{"formula": "tetragonal CdCsSb", "sg": "P4/nmm, No. 129", "xc": "r2SCAN", "volume [Å³ per atom]": 37}
{"formula": "tetragonal Mo3Ti", "sg": "P4/mmm, No. 123", "xc": "r2SCAN", "volume [Å³ per atom]": 16}
{"formula": "orthorhombic GePb5Sn2", "sg": "Cmm2, No. 35", "case": "under biaxial strain of +1% in the (001) plane", "xc": "PET-OMAD-S (machine-learned potential)", "volume [Å³ per atom]": 37}
{"formula": "CrIr3", "sg": "P2/m", "xc": "r2SCAN+rVV10", "remark": "not the ground state", "volume [Å³ per atom]": 14}
{"formula": "cubic CoInRuSc", "sg": "F-43m, No. 216", "xc": "r2SCAN", "volume [Å³ per atom]": 16}
{"formula": "W", "experimental value": "volume 15.85 Å³/atom (diffraction)", "xc": "PBEsol", "volume [Å³ per atom]": 16}
{"formula": "cubic IrSiTa", "sg": "F-43m, No. 216", "experimental value": "IrSiTa (Pnma): volume 14.64 Å³/atom (diffraction)", "xc": "r2SCAN", "volume [Å³ per atom]": 17}
{"formula": "Ca2SiSe5", "sg": "Cm", "xc": "HISS", "volume [Å³ per atom]": 27}